- ordered W₀.₆Mo₀.₄Si₂ (Fmmm): r2SCAN meta-GGA cell volume per atom 13.4 Å³/atom
- Ti2HfCN2 (P3m1): DFT (PBEsol) cell volume per atom 10.3 Å³/atom
- PtHfS₄ (P2/m): PBE+D3(BJ) cell volume per atom 19.8 Å³/atom
- Cu3Al2 (C2/m), +1% biaxial strain in the (001) plane: RPBE cell volume per atom 13.4 Å³/atom
- face-centered cubic nickel: DFT-LDA cell volume per atom 10.1 Å³/atom [observed: volume 10.94 Å³/atom (diffraction)]
- InAuLa (P6̄2m): PET-MAD-S 1.6 (machine-learned potential) cell volume per atom 25.4 Å³/atom [observed: volume 24.79 Å³/atom (diffraction)]
- ordered Si₀.₅Ge₀.₅ (P2₁/m), -2% isotropic strain within the (001) plane: Tersoff (force field) cell volume per atom 20.7 Å³/atom
- ordered Ge₁.₅Sn₁.₅N₄ (P6̄): DFT (PBEsol) cell volume per atom 14.2 Å³/atom
- ordered Ti₀.₅Zr₀.₅O₂ (R3̄m): CHGNet 0.3.0 (machine-learned potential) cell volume per atom 10.4 Å³/atom
- simple cubic elemental antimony: DFT (PBEsol) cell volume per atom 28.7 Å³/atom [observed: volume 31.55 Å³/atom (diffraction)]
- CsOs2O6 (Fd-3m), -1.5% biaxial strain in the (001) plane: r2SCAN meta-GGA cell volume per atom 14.4 Å³/atom
- Si3Ge (P-4m2): r2SCAN meta-GGA cell volume per atom 20.7 Å³/atom
- beta-Ga2O3 (C2/m), -1% uniaxial strain along [010]: DFT (PBE) cell volume per atom 11.0 Å³/atom [observed: unstrained Ga2O3 (C2/m): volume 10.44 Å³/atom (273 K, diffraction)]
- PtTe2 (P-3m1): rev-vdW-DF2 cell volume per atom 25.0 Å³/atom [observed: volume 24.43 Å³/atom (diffraction)]
- cubic barium metastannate: DFT (PBEsol) cell volume per atom 14.3 Å³/atom [observed: volume 13.87 Å³/atom (diffraction)]
- InS (C2/m), -1% biaxial strain in the (001) plane: r²SCAN+rVV10 cell volume per atom 23.6 Å³/atom [observed: unstrained InS (Pnnm): volume 23.29 Å³/atom (diffraction)]
- barium boride (BaB₆) (Pm3̄m): AM05 cell volume per atom 10.9 Å³/atom [observed: volume 11.11 Å³/atom (diffraction)]
- 4H-SiC (P63mc), at 6 GPa: r2SCAN meta-GGA cell volume per atom 10.1 Å³/atom [observed: SiC (R3m) at ambient pressure: volume 10.33 Å³/atom (diffraction)]
- ordered Al₁.₅Ga₀.₅S₃ (R3), +0.75% axial strain in the [0001] direction: WC cell volume per atom 17.7 Å³/atom
- Sc2Y3In3O12 (R3): MACE-MPA-0 (machine-learned potential) cell volume per atom 13.5 Å³/atom
- hexagonal germanium(IV) oxide, +1.5% axial strain in the [112̄0] direction: MACE-MPA-0 (machine-learned potential) cell volume per atom 14.5 Å³/atom [observed: unstrained GeO2 (P3121): volume 13.54 Å³/atom (298 K, diffraction)]
- Sr2ZnP2 (Ibam): PET-OMat-S (machine-learned potential) cell volume per atom 25.4 Å³/atom
- ordered CrHf₀.₅Zr₀.₅N₂ (Cmmm), -1.5% isotropic strain within the (001) plane: DFT (PBE) cell volume per atom 10.5 Å³/atom
- ordered Hf₀.₅Zr₀.₅O₂ (Pmmn), +1% axial strain in the [100] direction: DFT-LDA cell volume per atom 10.7 Å³/atom
- ordered AgCd₀.₅Mg₀.₅ (P4/mmm): DFT (PBE) cell volume per atom 19.0 Å³/atom [observed: AgCd0.5Mg0.5 (Fm-3m): volume 18.29 Å³/atom (diffraction)]
- InSc₂YN₄ (P4/mmm): DFT (PBE) cell volume per atom 12.9 Å³/atom
- ordered CuGa₀.₅Al₀.₅S₂ (I4̄): PET-OMat-S+D3(BJ) (machine-learned potential) cell volume per atom 18.2 Å³/atom
- Sc₂GeHfO₇ (Cm): r2SCAN meta-GGA cell volume per atom 13.5 Å³/atom
- HfSnSe4 (P4/mmm), at 4 GPa: PET-MAD-S 1.6 (machine-learned potential) cell volume per atom 23.3 Å³/atom
- ZnPbSSe (Pmm2): r2SCAN meta-GGA cell volume per atom 28.2 Å³/atom
- TiScRbO₄ (I4mm): r2SCAN meta-GGA cell volume per atom 15.2 Å³/atom
- MoSeTe (P6̄m2): PBE+D3(BJ) cell volume per atom 21.7 Å³/atom